Simulation summary

Q: What does DFT-LDA give for GaYN2 (space group P-4m2)?
A: The bulk modulus is 148 GPa.

Task: estimate the GGA-PBEsol result for Zn2GeSiN4 (space group I-4) (biaxial ε∥ = -2%, (001) plane).
Answer: volume 10.5 Å³/atom

Experiment gives unstrained GeTe (Fm-3m) a volume of 27.27 Å³/atom (diffraction).
Task: estimate the DFT-LDA result for α-GeTe (space group R3m) (-1.6% biaxial strain in the (10-10) plane).
Answer: volume 24.9 Å³/atom

Q: What does r²SCAN give for YCa2S3 (space group P-3m1) (ε = +3% along [0001], all other strain components zero)?
A: The mean distance to the nearest neighbour is 2.827 Å, the shortest distance from S to its first shell of neighbours is 2.810 Å and the longest distance from S to its first shell of neighbours is 2.868 Å.